Relaxed structures from a DFT study of interstitial Ar in Bi2Te3 (R-3m)

They can include metastable forms and reference structures, such as a clean host or a free molecule. Learned potentials proposed many of the starting structures, and made any amorphous part.

A periodic cell (ArBi20Te30), relaxed in r2SCAN+rVV10:
51
Lattice="-10.9873 3.8061 0 -2.1975 6.3435 -10.4599 -2.1975 -8.8809 -10.4599" pbc="T T T"
Bi -8.844 -0.057 -18.907
Bi -13.176 -0.013 -18.84
Te -8.97 2.412 -17.262
Te -11.008 -1.332 -17.101
Te -6.639 -1.291 -17.127
Te -13.233 2.501 -17.108
Te -13.158 -2.47 -14.289
Te -8.787 -2.508 -14.276
Te -4.389 -2.499 -14.279
Te -10.973 1.329 -14.262
Te -13.204 5.115 -14.255
Te -6.571 1.1 -14.075
Te -8.917 5.215 -14.108
Bi -10.992 -3.79 -12.546
Bi -6.6 -3.798 -12.54
Bi -13.188 0.028 -12.547
Bi -8.843 -0.034 -12.481
Bi -4.364 -0.043 -12.451
Bi -11.044 3.843 -12.493
Bi -13.099 7.618 -12.48
Bi -6.583 3.826 -12.398
Te -8.808 -5.026 -10.459
Te -11.063 -1.296 -10.494
Te -8.805 2.591 -10.524
Te -4.369 2.554 -10.477
Te -6.564 6.306 -10.485
Te -13.16 10.103 -10.468
Te -4.417 -5.034 -10.442
Te -6.613 -1.284 -10.444
Te -13.161 2.486 -10.401
Te -10.91 6.371 -10.434
Bi -2.203 -6.423 -8.465
Bi -4.399 -2.556 -8.527
Bi -6.615 1.315 -8.471
Bi -8.873 -2.542 -8.446
Bi -10.919 1.234 -8.435
Bi -2.138 1.299 -8.444
Bi -8.782 5.049 -8.382
Bi -4.382 5.069 -8.385
Te -2.058 -3.944 -6.826
Te -4.41 0.165 -6.844
Te -8.763 -0.039 -6.67
Te -10.993 3.745 -6.663
Te -2.194 3.776 -6.653
Te -6.595 3.776 -6.645
Ar -4.391 -2.545 -5.236
Te -8.736 2.577 -3.816
Te -4.34 2.562 -3.8
Te -2.016 -1.139 -3.664
Bi -6.58 1.349 -2.004
Bi -2.135 1.33 -2.019

A periodic cell (ArBi20Te30, charge +2), relaxed in r2SCAN+rVV10:
51
Lattice="-10.9873 3.8061 0 -2.1975 6.3435 -10.4599 -2.1975 -8.8809 -10.4599" pbc="T T T"
Bi -13.187 0.045 -18.967
Bi -8.726 0.067 -18.921
Te -6.681 -1.344 -17.16
Te -10.919 -1.092 -17.162
Te -13.222 2.484 -17.195
Te -8.78 -2.525 -14.357
Te -4.389 -2.431 -14.313
Te -6.594 1.31 -14.339
Te -10.964 1.364 -14.33
Te -13.194 5.092 -14.342
Te -13.192 -2.392 -14.136
Bi -10.898 -4.027 -12.692
Bi -6.597 -3.797 -12.598
Bi -8.794 0.027 -12.584
Bi -4.424 0.049 -12.57
Bi -6.695 3.764 -12.556
Bi -11.004 3.864 -12.576
Bi -13.2 0.352 -12.473
Bi -13.198 7.555 -12.52
Te -10.998 -1.518 -10.685
Te -8.783 -5.093 -10.555
Te -4.364 -5.005 -10.534
Te -6.604 -1.271 -10.51
Te -2.212 -1.214 -10.515
Te -8.903 2.468 -10.477
Te -10.998 6.32 -10.468
Te -4.353 2.482 -10.407
Te -6.723 6.342 -10.442
Bi -11.017 0.665 -8.867
Bi -2.304 -6.56 -8.517
Bi -8.757 -2.636 -8.474
Bi -6.669 1.232 -8.465
Bi -4.505 5.084 -8.475
Bi -4.418 -2.569 -8.444
Bi -2.272 1.575 -8.265
Bi -8.797 5.244 -8.232
Ar -12.123 2.511 -6.903
Te -2.314 -4.186 -6.798
Te -8.908 -0.111 -6.795
Te -6.604 -3.817 -6.674
Te -4.475 0.015 -6.698
Te -6.625 3.749 -6.681
Te -2.32 4.009 -6.664
Te -10.901 4.904 -5.87
Te -8.806 2.437 -3.956
Te -6.573 -1.247 -3.854
Te -4.4 2.55 -3.832
Te -2.258 -1.242 -3.682
Bi -6.64 1.232 -2.112
Bi -2.316 1.239 -1.99
Te -10.997 3.703 -0.115

A periodic cell (ArBi20Te30, charge +1, atomic moments summing to 0.6 μB), relaxed in r2SCAN+rVV10:
51
Lattice="-10.9873 3.8061 0 -2.1975 6.3435 -10.4599 -2.1975 -8.8809 -10.4599" pbc="T T T"
Bi -13.234 0.041 -18.949
Bi -8.797 0.049 -18.926
Te -6.697 -1.325 -17.174
Te -10.988 -1.165 -17.19
Te -13.266 2.528 -17.2
Te -4.428 -2.456 -14.355
Te -8.807 -2.438 -14.35
Te -13.197 -2.457 -14.34
Te -11.016 1.344 -14.341
Te -6.623 1.348 -14.326
Te -13.202 5.024 -14.241
Bi -10.964 -3.808 -12.63
Bi -6.637 -3.77 -12.62
Bi -4.463 0.025 -12.566
Bi -13.26 0.139 -12.59
Bi -8.821 0.081 -12.591
Bi -11.013 3.83 -12.553
Bi -6.714 3.83 -12.521
Bi -13.24 7.626 -12.497
Te -8.824 -5.088 -10.58
Te -6.667 -1.255 -10.556
Te -4.43 2.566 -10.556
Te -4.436 -4.987 -10.541
Te -11.056 -1.268 -10.515
Te -2.241 -1.238 -10.503
Te -11.023 6.371 -10.534
Te -6.62 6.392 -10.5
Te -8.879 2.516 -10.439
Bi -11.057 0.975 -8.689
Bi -2.34 -6.454 -8.502
Bi -8.787 -2.649 -8.516
Bi -4.482 -2.522 -8.506
Bi -6.602 1.242 -8.504
Bi -4.484 5.075 -8.481
Bi -2.247 1.398 -8.411
Bi -8.802 5.194 -8.403
Te -8.724 -0.188 -6.879
Te -2.423 -3.999 -6.847
Te -6.647 -3.822 -6.701
Te -4.427 -0.01 -6.719
Te -6.65 3.775 -6.717
Te -2.314 3.898 -6.717
Te -11.042 4.52 -6.469
Ar -11.06 1.503 -5.543
Te -6.632 -1.217 -3.857
Te -4.409 2.595 -3.878
Te -8.676 2.635 -3.781
Te -2.389 -1.147 -3.683
Bi -6.569 1.269 -2.078
Bi -2.272 1.345 -2.067
Te -0.03 -0.022 -0.112

A periodic cell (ArBi20Te30, charge +2), relaxed in r2SCAN+rVV10:
51
Lattice="-10.9873 3.8061 0 -2.1975 6.3435 -10.4599 -2.1975 -8.8809 -10.4599" pbc="T T T"
Te -15.214 1.197 -20.804
Bi -13.059 0.031 -18.876
Bi -8.73 -0.09 -18.765
Te -10.957 -1.391 -17.114
Te -6.586 -1.397 -17.102
Te -8.829 2.44 -17.08
Te -13.125 2.467 -17.074
Te -13.077 -2.373 -14.318
Te -4.254 -2.399 -14.273
Te -10.962 1.25 -14.291
Te -6.618 1.265 -14.315
Te -13.216 5.109 -14.324
Te -8.697 -2.614 -14.243
Te -8.908 5.045 -14.235
Bi -8.794 -0.076 -12.555
Bi -4.403 0.06 -12.567
Bi -11.08 3.715 -12.551
Bi -13.364 7.547 -12.56
Bi -6.352 -3.696 -12.49
Bi -13.114 0.061 -12.45
Bi -6.728 3.713 -12.528
Bi -10.859 -3.927 -12.359
Te -8.678 -5.09 -10.563
Te -6.571 -1.387 -10.554
Te -8.896 2.482 -10.5
Te -4.51 2.497 -10.46
Te -11.2 6.253 -10.46
Te -6.776 6.312 -10.49
Te -4.327 -5.148 -10.408
Te -10.981 -1.296 -10.437
Te -2.268 -1.283 -10.43
Bi -4.453 5.06 -8.551
Bi -2.161 -6.417 -8.367
Bi -4.426 -2.691 -8.403
Bi -8.781 -2.586 -8.395
Bi -2.402 1.14 -8.358
Bi -11.069 1.203 -8.385
Bi -6.706 1.24 -8.431
Bi -9 4.996 -8.415
Te -6.722 3.81 -6.872
Te -2.197 3.873 -6.931
Te -8.863 -0.064 -6.652
Te -4.56 -0.108 -6.662
Te -2.262 -3.886 -6.621
Te -11.136 3.741 -6.624
Ar -5.608 2.274 -4.252
Te -2.648 2.697 -3.955
Te -2.314 -1.279 -3.779
Te -8.977 2.532 -3.721
Bi -7.009 1.014 -1.806
Bi -2.21 0.926 -1.698

A periodic cell (ArBi20Te30, charge +2), relaxed in r2SCAN+rVV10 with forces of up to 0.12 eV/Å left:
51
Lattice="-10.9873 3.8061 0 -2.1975 6.3435 -10.4599 -2.1975 -8.8809 -10.4599" pbc="T T T"
Bi -8.899 0.095 -18.965
Bi -13.26 0.028 -18.945
Te -6.787 -1.198 -17.321
Te -11.096 -1.23 -17.189
Te -13.163 2.481 -17.152
Te -8.759 2.447 -17.011
Ar -4.916 -1.415 -14.754
Te -3.501 -4.101 -14.36
Te -8.75 -2.459 -14.271
Te -6.569 1.447 -14.155
Te -13.187 5.134 -14.238
Te -10.896 1.292 -14.139
Bi -6.569 -3.972 -12.564
Bi -11.02 -3.711 -12.608
Bi -13.189 7.71 -12.564
Bi -8.679 0.029 -12.456
Bi -10.955 3.872 -12.522
Bi -6.719 3.922 -12.495
Bi -4.387 0.38 -12.234
Bi -12.831 0.196 -11.971
Te -8.845 -4.948 -10.674
Te -4.435 2.63 -10.452
Te -11.063 6.374 -10.497
Te -6.732 6.453 -10.505
Te -4.37 -5.033 -10.424
Te -6.519 -1.265 -10.404
Te -8.825 2.544 -10.423
Te -10.789 -1.357 -10.31
Te -2.192 -1.152 -10.346
Bi -4.561 5.229 -8.493
Bi -2.165 -6.317 -8.429
Bi -6.635 1.243 -8.377
Bi -2.269 1.307 -8.383
Bi -8.869 5.116 -8.423
Bi -4.404 -2.581 -8.335
Bi -10.963 1.246 -8.329
Bi -8.675 -2.519 -8.246
Te -2.368 3.868 -6.811
Te -11.061 3.785 -6.654
Te -6.668 3.841 -6.702
Te -2.197 -3.872 -6.613
Te -8.801 -0.027 -6.555
Te -4.432 -0.005 -6.627
Te -11.182 6.061 -4.171
Te -6.625 -1.2 -3.852
Te -4.53 2.52 -3.865
Te -8.842 2.678 -3.875
Te -2.288 -1.261 -3.826
Bi -2.312 1.206 -2.136
Bi -6.727 1.315 -2.114
Te -0.074 0.063 -0.093

A periodic cell (ArBi20Te30, charge +2), relaxed in r2SCAN+rVV10:
51
Lattice="-10.9873 3.8061 0 -2.1975 6.3435 -10.4599 -2.1975 -8.8809 -10.4599" pbc="T T T"
Bi -13.078 -0.105 -18.903
Bi -8.844 -0.031 -18.847
Te -6.637 -1.356 -17.156
Te -13.223 2.374 -17.245
Te -10.983 -1.315 -17.075
Ar -4.131 1.269 -16.577
Te -8.811 -2.497 -14.371
Te -11.039 1.371 -14.379
Te -13.172 -2.503 -14.289
Te -4.422 -2.455 -14.322
Te -6.689 1.352 -14.193
Te -8.695 5.073 -14.204
Te -13.037 5.036 -14.121
Bi -8.945 -0.014 -12.655
Bi -6.639 -3.778 -12.611
Bi -13.205 0.073 -12.591
Bi -10.97 -3.758 -12.54
Bi -4.469 -0.002 -12.507
Bi -10.916 3.747 -12.47
Bi -13.038 7.473 -12.457
Bi -6.562 3.808 -12.411
Te -6.808 -1.178 -10.623
Te -8.773 -5.058 -10.504
Te -4.431 -5.128 -10.55
Te -11.1 -1.26 -10.501
Te -2.242 -1.268 -10.508
Te -13.169 10.054 -10.491
Te -4.35 2.478 -10.39
Te -10.857 6.255 -10.445
Te -6.536 6.353 -10.424
Te -8.777 2.44 -10.267
Bi -4.739 -2.688 -8.928
Bi -2.232 -6.735 -8.704
Bi -8.915 -2.545 -8.467
Bi -6.616 1.176 -8.371
Bi -2.092 1.357 -8.359
Bi -4.425 4.971 -8.369
Bi -8.667 5.05 -8.362
Bi -11.077 1.46 -8.326
Te -6.686 -3.788 -6.767
Te -8.875 -0.058 -6.657
Te -2.133 3.816 -6.65
Te -6.566 3.661 -6.606
Te -10.866 3.873 -6.604
Te -3.034 -2.273 -6.548
Te -4.196 0.245 -6.354
Te -8.735 2.529 -3.771
Te -4.333 2.573 -3.825
Te -2.059 -1.279 -3.628
Bi -2.15 1.272 -2.066
Bi -6.531 1.262 -2.048

A periodic cell (ArBi38Te57, charge +2), relaxed in r2SCAN+rVV10:
96
Lattice="-4.3949 10.1496 -10.4599 -15.3822 3.8061 0 -4.3949 12.687 10.4599" pbc="T T T"
Te -19.714 13.951 -10.408
Bi -6.644 9.026 -8.428
Bi -17.523 12.646 -8.408
Bi -8.777 12.73 -8.377
Bi -13.16 12.63 -8.322
Te -4.494 7.718 -6.83
Te -15.371 11.292 -6.688
Te -10.914 11.39 -6.66
Te -6.557 11.468 -6.68
Te -17.52 15.18 -6.695
Te -8.763 15.234 -6.673
Te -13.132 15.177 -6.639
Te -6.519 6.2 -3.787
Te -8.769 10.119 -3.779
Te -4.319 10.107 -3.752
Te -10.993 13.972 -3.761
Te -6.581 13.968 -3.753
Te -17.567 17.771 -3.767
Te -13.19 17.833 -3.787
Te -10.944 6.348 -3.686
Te -13.154 10.145 -3.66
Te -15.355 13.963 -3.704
Te -8.766 17.798 -3.739
Te -17.457 10.239 -3.469
Bi -13.243 20.458 -2.204
Bi -6.543 8.789 -2.149
Bi -8.78 12.665 -2.115
Bi -19.762 16.47 -2.084
Bi -11.029 16.539 -2.144
Bi -17.625 20.268 -2.054
Bi -4.331 4.992 -2.011
Bi -8.725 5.085 -2.025
Bi -10.91 8.889 -2.003
Bi -13.144 12.707 -2
Bi -15.363 16.53 -2.037
Bi -6.567 16.51 -2.043
Bi -8.704 20.329 -2.031
Bi -13.032 5.097 -1.864
Bi -17.507 12.791 -1.925
Bi -15.246 8.958 -1.809
Te -6.61 11.23 -0.195
Te -19.741 18.998 -0.061
Te -15.304 19.1 -0.088
Te -11.065 19.128 -0.066
Te -8.734 7.574 0.005
Te -4.381 7.613 0.046
Te -10.959 11.417 0.001
Te -8.827 15.248 -0.028
Te -17.555 15.326 0.032
Te -13.181 15.254 -0.022
Te -21.946 22.794 0.035
Te -13.186 22.895 -0.041
Te -10.878 3.77 0.097
Te -6.585 3.805 0.071
Te -2.158 3.837 0.095
Te -13.067 7.628 0.119
Te -15.33 11.501 0.109
Te -17.605 22.776 0.098
Bi -6.814 13.745 1.643
Bi -9.104 17.99 1.724
Bi -4.457 9.988 1.854
Bi -17.443 17.835 1.949
Bi -8.841 10.084 2.021
Bi -11.074 13.952 2.014
Bi -13.244 17.765 2.031
Bi -19.6 21.445 2.041
Bi -15.32 6.339 2.079
Bi -10.931 6.299 2.097
Bi -6.618 6.317 2.099
Bi -17.547 10.141 2.1
Bi -13.16 10.173 2.095
Bi -15.406 13.999 2.06
Bi -15.268 21.589 2.061
Te -8.798 12.661 3.63
Te -11.025 16.516 3.641
Te -6.567 8.899 3.721
Te -17.628 12.759 3.711
Te -19.574 16.589 3.722
Te -17.402 20.321 3.744
Te -15.337 8.882 3.779
Te -10.947 8.865 3.782
Te -13.198 12.727 3.773
Te -15.372 16.548 3.76
Te -13.116 20.289 3.758
Te -20.956 18.957 3.927
Ar -7.58 17.404 4.438
Te -15.391 11.459 6.727
Te -11.049 11.519 6.677
Te -6.493 11.526 6.729
Te -13.196 15.229 6.745
Te -8.766 15.171 6.813
Te -17.514 15.298 6.796
Te -19.619 19.114 6.997
Bi -15.358 13.973 8.462
Bi -11 14.005 8.474
Bi -6.48 13.953 8.553

A periodic cell (ArBi38Te57, charge +2), relaxed in r2SCAN+rVV10:
96
Lattice="-4.3949 10.1496 -10.4599 -15.3822 3.8061 0 -4.3949 12.687 10.4599" pbc="T T T"
Bi -8.741 12.542 -8.467
Bi -13.238 12.596 -8.429
Bi -17.577 12.676 -8.421
Te -8.786 15.06 -6.858
Te -13.201 15.159 -6.834
Te -4.377 7.587 -6.733
Te -15.375 11.388 -6.708
Te -10.967 11.396 -6.742
Te -6.562 11.375 -6.741
Te -17.614 15.228 -6.737
Te -11.003 6.31 -3.807
Te -6.601 6.365 -3.761
Te -13.241 10.169 -3.813
Te -8.83 10.189 -3.795
Te -4.441 10.172 -3.771
Te -15.54 14.028 -3.804
Te -11.034 14.035 -3.808
Te -17.605 10.169 -3.749
Te -6.606 14.002 -3.741
Te -13.207 17.714 -3.693
Te -17.59 17.768 -3.731
Te -8.643 17.77 -3.516
Bi -8.794 4.971 -2.202
Bi -11.034 8.886 -2.168
Bi -13.28 12.747 -2.193
Bi -6.621 8.929 -2.082
Bi -8.844 12.725 -2.111
Bi -19.849 16.474 -2.062
Bi -15.431 16.527 -2.059
Bi -13.16 5.067 -2.037
Bi -4.393 5.146 -2.024
Bi -15.381 8.898 -2.032
Bi -17.628 12.676 -2.048
Bi -10.941 16.484 -1.99
Bi -17.527 20.303 -2.05
Bi -13.1 20.253 -1.98
Bi -6.478 16.459 -1.918
Bi -8.66 20.315 -1.869
Te -11.201 11.498 -0.219
Te -6.597 3.664 -0.085
Te -8.818 7.487 -0.103
Te -13.204 7.62 -0.051
Te -15.439 11.455 -0.052
Te -6.676 11.482 -0.07
Te -13.173 22.778 -0.053
Te -10.97 3.764 -0.036
Te -15.338 3.851 0.05
Te -2.205 3.883 0.012
Te -4.48 7.682 0.017
Te -13.193 15.173 0.047
Te -8.778 15.204 0.014
Te -19.624 19.023 0.012
Te -15.318 19.015 0.01
Te -10.963 18.99 0.034
Te -17.506 22.827 -0.042
Te -17.687 15.182 0.09
Te -21.873 22.812 0.062
Bi -9.146 9.974 1.509
Bi -6.596 5.927 1.706
Bi -11.11 13.939 1.922
Bi -11.075 6.248 1.975
Bi -15.409 6.371 2.007
Bi -13.321 10.117 1.988
Bi -17.658 10.197 1.989
Bi -4.49 10.396 2.025
Bi -6.507 14.095 1.977
Bi -8.766 17.739 2.031
Bi -10.971 21.519 2.028
Bi -19.683 21.555 2.021
Bi -15.349 21.553 2.032
Bi -15.46 13.91 2.099
Bi -13.171 17.73 2.055
Bi -17.471 17.785 2.079
Te -11.049 8.847 3.565
Te -15.449 8.914 3.717
Te -13.195 12.641 3.714
Te -17.725 12.728 3.727
Te -10.935 16.412 3.71
Te -6.513 16.537 3.716
Te -19.704 16.634 3.741
Te -13.151 20.278 3.738
Te -15.329 16.446 3.784
Te -17.499 20.297 3.767
Te -7.445 10.532 3.867
Te -8.625 13.017 3.861
Ar -6.262 7.708 4.325
Te -10.877 11.296 6.633
Te -13.166 15.133 6.631
Te -15.352 11.391 6.742
Te -19.769 19.039 6.744
Te -17.569 15.201 6.757
Te -8.727 15.283 6.762
Te -6.455 11.457 6.933
Bi -10.899 13.784 8.253
Bi -15.333 13.929 8.419
Bi -6.529 14.028 8.525

A periodic cell (ArBi20Te30, charge +1, atomic moments summing to 0.6 μB), relaxed in r2SCAN+rVV10 with forces of up to 0.11 eV/Å left:
51
Lattice="-10.9873 3.8061 0 -2.1975 6.3435 -10.4599 -2.1975 -8.8809 -10.4599" pbc="T T T"
Bi -13.171 0.003 -18.827
Bi -8.747 0.018 -18.845
Te -13.254 2.491 -17.175
Te -6.628 -1.374 -17.128
Te -10.938 -0.808 -16.816
Te -11.004 1.329 -14.425
Te -6.662 1.291 -14.382
Te -13.274 5.131 -14.401
Te -4.419 -2.535 -14.349
Te -8.777 -2.592 -14.248
Te -13.104 -2.492 -14.238
Bi -4.481 0.008 -12.65
Bi -6.669 3.82 -12.655
Bi -6.556 -3.889 -12.55
Bi -13.206 0.07 -12.585
Bi -11.041 3.969 -12.606
Bi -13.376 7.568 -12.573
Bi -8.844 0.135 -12.542
Bi -10.958 -3.799 -12.329
Te -11.144 6.38 -10.736
Te -6.661 -1.303 -10.587
Te -2.246 -1.248 -10.599
Te -8.929 2.487 -10.633
Te -4.517 2.52 -10.558
Te -6.441 6.387 -10.639
Te -8.763 -5.136 -10.479
Te -4.364 -5.094 -10.544
Te -11.041 -1.31 -10.52
Te -13.157 10.045 -10.428
Ar -8.816 5.31 -8.689
Bi -6.734 1.172 -8.589
Bi -2.258 1.288 -8.595
Bi -2.264 -6.389 -8.451
Bi -8.821 -2.546 -8.476
Bi -4.403 -2.535 -8.536
Bi -11.058 1.221 -8.54
Bi -4.414 5.012 -8.395
Te -4.491 -0.018 -6.866
Te -2.29 -3.873 -6.751
Te -6.59 -3.782 -6.753
Te -8.907 -0.056 -6.749
Te -11.337 3.576 -6.728
Te -2.199 3.709 -6.717
Te -6.32 3.413 -6.605
Bi -8.795 4.85 -5.602
Te -2.348 -1.273 -3.91
Te -6.623 -1.181 -3.915
Te -4.264 2.499 -3.785
Te -8.815 2.477 -3.732
Bi -2.186 1.161 -2.071
Bi -6.446 1.221 -2.013

A periodic cell (ArBi20Te30), relaxed in r2SCAN+rVV10 with forces of up to 0.19 eV/Å left:
51
Lattice="-10.9873 3.8061 0 -2.1975 6.3435 -10.4599 -2.1975 -8.8809 -10.4599" pbc="T T T"
Bi -13.171 -0.001 -18.774
Bi -8.792 -0.019 -18.78
Te -13.25 2.529 -17.058
Te -8.856 2.494 -17.055
Te -10.991 -1.3 -17.038
Te -6.627 -1.339 -17.041
Te -13.147 -2.52 -14.202
Te -8.773 -2.475 -14.241
Te -4.399 -2.499 -14.207
Te -10.989 1.31 -14.212
Te -6.566 1.32 -14.18
Te -8.781 5.083 -14.163
Te -13.124 4.863 -13.97
Bi -6.606 -3.791 -12.486
Bi -13.198 0.001 -12.486
Bi -8.797 0.018 -12.489
Bi -10.932 -3.759 -12.442
Bi -4.437 -0.039 -12.391
Bi -6.609 3.828 -12.395
Bi -10.93 3.737 -12.346
Bi -13.141 7.624 -12.321
Te -8.779 -5.122 -10.415
Te -4.433 -5.027 -10.405
Te -11.018 -1.251 -10.396
Te -6.687 -1.301 -10.437
Te -2.206 -1.305 -10.362
Te -4.382 2.566 -10.421
Te -10.941 6.342 -10.384
Te -6.528 6.361 -10.369
Te -13.155 10.103 -10.426
Te -8.735 2.46 -10.304
Bi -10.972 1.231 -8.46
Bi -2.272 -6.408 -8.396
Bi -8.811 -2.614 -8.403
Bi -4.499 -2.549 -8.394
Bi -2.196 1.284 -8.374
Bi -8.719 5.089 -8.351
Bi -6.491 1.222 -8.348
Bi -4.382 5.03 -8.317
Te -2.418 -3.945 -6.762
Te -8.625 -0.142 -6.748
Te -10.97 3.923 -6.743
Te -4.344 -0.073 -6.581
Te -6.576 3.727 -6.579
Te -2.197 3.766 -6.578
Ar -11.052 1.147 -5.18
Te -4.343 2.566 -3.754
Te -2.292 -1.133 -3.562
Te -8.628 2.63 -3.626
Bi -6.503 1.255 -1.961
Bi -2.196 1.349 -1.932

A periodic cell (ArBi20Te30), relaxed in r2SCAN+rVV10 with forces of up to 0.10 eV/Å left:
51
Lattice="-10.9873 3.8061 0 -2.1975 6.3435 -10.4599 -2.1975 -8.8809 -10.4599" pbc="T T T"
Bi -13.265 0.06 -18.89
Bi -8.672 0.049 -18.777
Te -11.002 -1.246 -17.182
Te -6.447 -1.277 -17.009
Te -13.186 2.473 -17.034
Te -8.767 2.507 -16.997
Te -13.488 -2.189 -14.264
Te -8.506 -2.326 -14.242
Te -10.941 1.332 -14.192
Te -6.555 1.357 -14.199
Te -13.226 5.096 -14.171
Te -8.781 5.17 -14.187
Te -4.331 -2.5 -14.073
Bi -11.002 3.855 -12.47
Bi -6.608 3.879 -12.483
Bi -13.275 7.659 -12.459
Bi -6.588 -3.798 -12.387
Bi -8.768 0.05 -12.442
Bi -4.422 0.037 -12.406
Bi -13.11 0.113 -12.323
Ar -10.944 -3.892 -12.122
Te -6.638 6.389 -10.456
Te -4.331 -5.051 -10.356
Te -6.585 -1.276 -10.353
Te -2.196 -1.214 -10.354
Te -8.795 2.564 -10.419
Te -4.493 2.554 -10.358
Te -11.065 6.391 -10.438
Te -10.916 -1.176 -10.298
Te -2.387 6.293 -10.306
Te -8.614 -5.187 -10.227
Bi -8.849 5.074 -8.572
Bi -10.971 1.127 -8.396
Bi -2.305 1.377 -8.38
Bi -4.419 5.171 -8.385
Bi -2.172 -6.337 -8.277
Bi -8.784 -2.61 -8.337
Bi -4.373 -2.534 -8.308
Bi -6.665 1.184 -8.348
Te -6.726 3.745 -6.672
Te -2.316 3.842 -6.673
Te -11.048 3.863 -6.66
Te -2.192 -3.822 -6.56
Te -8.839 -0.141 -6.586
Te -4.443 -0.003 -6.588
Bi -8.892 5.116 -4.781
Te -8.87 2.199 -3.909
Te -2.207 -1.153 -3.774
Te -4.447 2.632 -3.744
Bi -2.23 1.335 -2.031
Bi -6.636 1.35 -1.981

A periodic cell (ArBi20Te30, charge +2), relaxed in r2SCAN+rVV10:
51
Lattice="-10.9873 3.8061 0 -2.1975 6.3435 -10.4599 -2.1975 -8.8809 -10.4599" pbc="T T T"
Bi -13.221 0.066 -18.967
Bi -8.762 0.073 -18.92
Te -6.698 -1.322 -17.181
Te -10.963 -1.12 -17.191
Te -13.262 2.528 -17.216
Te -13.231 -2.514 -14.426
Te -8.812 -2.455 -14.364
Te -4.428 -2.428 -14.361
Te -6.634 1.345 -14.351
Te -11.017 1.361 -14.357
Te -13.197 5.063 -14.284
Bi -10.929 -3.88 -12.65
Bi -6.631 -3.771 -12.635
Bi -8.827 0.074 -12.602
Bi -4.472 0.063 -12.597
Bi -11.004 3.863 -12.581
Bi -13.264 0.302 -12.545
Bi -6.732 3.789 -12.518
Bi -13.225 7.606 -12.487
Te -8.83 -5.09 -10.604
Te -4.428 -4.992 -10.562
Te -11.05 -1.328 -10.565
Te -6.661 -1.252 -10.574
Te -2.245 -1.267 -10.57
Te -4.373 2.514 -10.497
Te -11.026 6.336 -10.508
Te -6.665 6.359 -10.456
Te -8.899 2.507 -10.439
Bi -11.035 0.881 -8.731
Bi -2.341 -6.463 -8.523
Bi -8.781 -2.651 -8.536
Bi -4.484 -2.541 -8.52
Bi -6.611 1.24 -8.509
Bi -4.49 5.091 -8.491
Bi -2.251 1.496 -8.281
Bi -8.783 5.233 -8.328
Te -2.423 -4.024 -6.861
Te -8.74 -0.206 -6.882
Te -6.645 -3.811 -6.701
Te -4.426 -0.016 -6.721
Te -6.627 3.767 -6.712
Te -2.327 3.964 -6.678
Te -11.026 4.674 -6.156
Ar -11.087 1.581 -5.659
Te -6.603 -1.23 -3.855
Te -4.433 2.568 -3.873
Te -8.677 2.571 -3.806
Te -2.391 -1.198 -3.664
Bi -6.588 1.246 -2.07
Bi -2.319 1.29 -2.064
Te -0.031 -0.04 -0.119

A periodic cell (ArBi38Te57, charge +1, atomic moments summing to 0.6 μB), relaxed in r2SCAN+rVV10:
96
Lattice="-4.3949 10.1496 -10.4599 -15.3822 3.8061 0 -4.3949 12.687 10.4599" pbc="T T T"
Te -4.399 10.145 -10.451
Bi -13.198 12.646 -8.419
Bi -17.601 12.682 -8.418
Bi -8.802 12.688 -8.421
Te -4.413 7.625 -6.722
Te -15.387 11.415 -6.724
Te -10.972 11.424 -6.711
Te -6.599 11.418 -6.721
Te -17.596 15.219 -6.717
Te -13.236 15.176 -6.711
Te -8.813 15.221 -6.743
Te -10.986 6.361 -3.715
Te -6.595 6.369 -3.718
Te -17.596 10.192 -3.707
Te -13.205 10.179 -3.739
Te -8.803 10.175 -3.709
Te -4.417 10.181 -3.701
Te -15.408 13.981 -3.729
Te -10.98 13.972 -3.708
Te -6.595 13.96 -3.697
Te -17.599 17.763 -3.706
Te -13.201 17.776 -3.688
Te -8.79 17.694 -3.614
Bi -4.398 4.983 -2.113
Bi -8.774 5.071 -2.037
Bi -15.377 8.947 -2.02
Bi -10.998 8.898 -2.022
Bi -6.618 8.921 -2.019
Bi -17.576 12.742 -2.013
Bi -13.179 12.712 -2.036
Bi -8.784 12.705 -2.002
Bi -19.777 16.507 -1.989
Bi -15.383 16.502 -2.018
Bi -11.001 16.482 -1.98
Bi -6.567 16.474 -1.971
Bi -17.596 20.297 -2.021
Bi -13.123 5.118 -1.949
Bi -13.274 20.294 -1.948
Bi -8.796 20.296 -1.925
Te -6.597 3.73 -0.052
Te -10.975 3.822 0.034
Te -2.201 3.774 -0.033
Te -8.831 7.593 -0.025
Te -4.409 7.581 0.018
Te -13.196 7.661 0.032
Te -15.385 11.393 -0.027
Te -11.04 11.443 -0.015
Te -13.19 15.218 0.013
Te -8.808 15.233 0.027
Te -19.766 19.033 0.039
Te -11.034 19.049 0.011
Te -21.979 22.842 0.023
Te -17.523 22.802 0.046
Te -13.185 22.86 0.002
Te -6.586 11.431 0.052
Te -17.614 15.225 0.063
Te -15.418 19.012 0.057
Bi -4.416 9.865 1.829
Bi -6.703 6.195 1.985
Bi -15.396 6.318 2.038
Bi -11.033 6.347 2.043
Bi -17.543 10.003 1.994
Bi -8.868 10.134 1.969
Bi -15.351 13.949 2.013
Bi -8.854 17.797 2.022
Bi -19.78 21.58 2.037
Bi -11.008 21.57 2.042
Bi -13.198 10.148 2.055
Bi -10.993 13.941 2.058
Bi -6.628 14.071 2.087
Bi -13.216 17.736 2.083
Bi -17.577 17.857 2.099
Bi -15.341 21.577 2.06
Te -6.758 8.701 3.554
Te -17.455 12.498 3.584
Te -15.373 8.832 3.748
Te -11.007 8.88 3.741
Te -8.783 12.659 3.73
Te -6.657 16.611 3.733
Te -13.18 12.682 3.754
Te -15.403 16.456 3.767
Te -10.987 16.486 3.757
Te -13.158 20.279 3.768
Te -17.524 20.385 3.757
Te -19.796 17.223 4.006
Ar -4.402 10.353 5.018
Te -11.026 11.394 6.721
Te -13.192 15.21 6.728
Te -8.793 15.192 6.697
Te -19.773 19.006 6.729
Te -15.401 11.437 6.77
Te -6.749 11.437 6.877
Te -17.443 15.277 6.929
Bi -11.002 13.925 8.409
Bi -15.299 13.945 8.52
Bi -6.617 13.939 8.486
